Computed values

- VMnAs (#216): r2SCAN cell volume per atom 15.6 A^3/atom [measured: VMnAs (P4/nmm): volume = 14.97 Å³/atom (diffraction)]
- ZnFeSi2O6 (#15): r2SCAN+U crystallographic density Dx 4.01 g cm⁻³, ΔE vs. competing phases 13 meV per atom
- Mn3FeN (#221): r2SCAN ΔHf -0.25 eV/atom
- Gd2CO (I41/amd): PBE cell volume per atom 16.0 A^3/atom
- Mn7Fe2O10 (#3): r2SCAN+U calculated smallest valence-to-conduction band separation at the same k-point 1.52 eV
- KCaBiI6 (C2): vdW-DF-cx cell volume per atom 45.7 A^3/atom
- Rb2LiAlF6 (#225): PBE ΔHf -3.15 eV/atom
- Ti2AlN MAX phase: r2SCAN ΔHf -1.29 eV/atom
- RbTaO3 (C2/m): r2SCAN calculated smallest valence-to-conduction band separation at the same k-point 4.48 eV
- Ba3CuCoVO8 (#8): r2SCAN+U ΔHf -2.35 eV/atom
- CaTa2O4 (#58): r2SCAN crystallographic density Dx 8.87 g cm⁻³, ΔE vs. competing phases 83 meV per atom, E_coh per atom 7.04 eV/atom
- ThTi2N4 (#65): r2SCAN calculated band gap 0.00 eV
- RbCo2F7 (P2/c): r2SCAN+U ΔHf -2.36 eV/atom
- lithium orthoplumbate (#63): PBE net magnetization 0.00 μ_B/atom
- Co3Si4O12 (#12): HSE06 Eg^HSE06 3.28 eV
- PrRhIn (#189), treated as non-magnetic: PBE bulk modulus K 89 GPa